DFT results

- monoclinic MgZn3Cd2O6 [#8]: r2SCAN+D3(BJ) computed bandgap energy 0.97 eV
- PbGeSe3 [R3m], on the lattice of PbSiSe3: DFT-LDA computed bandgap energy 0.00 eV
- hexagonal manganese telluride (MnTe) [#194]: LDA (VWN) computed bandgap energy 0.00 eV; vs observed: band gap 1.3 eV (NiAs type, bulk crystal)
- trigonal ordered HfS0.5Se1.5 [#156], +1% biaxial strain parallel to (0001): rev-vdW-DF2 computed bandgap energy 0.56 eV; vs observed: unstrained HfS0.5Se1.5 (alloy, P-3m1): band gap 1.35 eV (300 K, optical absorption edge)
- monoclinic GeSi2 [#12], uniaxially strained by +1.2% along [100]: GW (G0W0@PBE) computed bandgap energy 0.91 eV
- tetragonal zinc arsenide (Zn3As2) [#137]: HSEsol computed bandgap energy 0.54 eV; vs observed: Zn3As2 (tetragonal): band gap 0.93 eV (300 K)
- anatase-type zirconia [#141]: HSE06@PBE computed bandgap energy 5.83 eV; vs observed: ZrO2 (phase not stated): band gap 5.8 eV (gate oxide)
- rhombohedral SrMgOS [#160], pressurized to 4 GPa: DFT (PBEsol) computed bandgap energy 2.18 eV
- rhombohedral ReSTe [#160]: rev-vdW-DF2 computed bandgap energy 0.00 eV
- Ga4Te2SeS [P3m1], +2.4% biaxial strain in the (0001) plane, other dimensions held: PBEsol0 (remark: doubtful: the step to a band edge, which was taken from another method's bands, may not hold here) computed bandgap energy 0.91 eV
- monoclinic In2GaAlP4 [#8]: DFT-LDA computed bandgap energy 1.04 eV; vs observed: Al0.25Ga0.25In0.5P (alloy, F-43m): band gap 2.25 eV (disordered alloy, at direct-indirect crossover composition)
- trigonal ordered Zr0.5Ti0.5S2 [#164]: HSEsol (remark: doubtful: the step to a band edge, which was taken from another method's bands, may not hold here) computed bandgap energy 0.75 eV
- orthorhombic AlB3As4 [#25]: PBE+D3(BJ) computed bandgap energy 0.21 eV
- wurtzite CdSe [P63mc]: GLLB-SC computed bandgap energy 1.52 eV; vs observed: band gap 1.73 eV (bulk)
- MgZn3O4 [P3m1]: DFT (PBEsol) computed bandgap energy 1.07 eV; vs observed: Mg0.25Zn0.75O (alloy, wurtzite, P63mc): band gap 3.8 eV (film, 300 K, optical absorption)
- cubic gallium antimonide (GaSb) [#216], in the unit cell of InSb: PW91 computed bandgap energy 0.00 eV; vs observed: unstrained GaSb (zinc blende, F-43m): band gap 0.73 eV (300 K, direct)
- tungsten disulfide (WS2), isolated sheet: DFT (PBE) computed bandgap energy 1.81 eV
- rhombohedral ordered Mg0.2Zn0.8S [#160]: r2SCAN+D3(BJ) computed bandgap energy 2.86 eV
- YSc2InN4 [I-4m2], +2.25% biaxial strain in the (001) plane: DFT (PBE) computed bandgap energy 0.73 eV
- cubic lead hafnate [#221]: PBE+U computed bandgap energy 2.38 eV; vs observed: PbHfO3 (perovskite, Pbam): band gap 3.4 eV (optical measurement)
- TiCo2Al2 [I4/mmm], +1% biaxial strain in the (001) plane: DFT (PBE) computed bandgap energy 0.00 eV
- trigonal PbZnTe2 [#156]: rev-vdW-DF2 computed bandgap energy 0.42 eV
- tetragonal ordered Ta0.5Nb0.5Ru3 [#123], uniaxially strained by +0.75% along [100]: DFT (PBEsol) computed bandgap energy 0.00 eV
- rhombohedral ordered Cs0.5Na0.5F [#166], +1.5% biaxial strain in (0001), no Poisson relaxation: HSE06@PBE computed bandgap energy 7.39 eV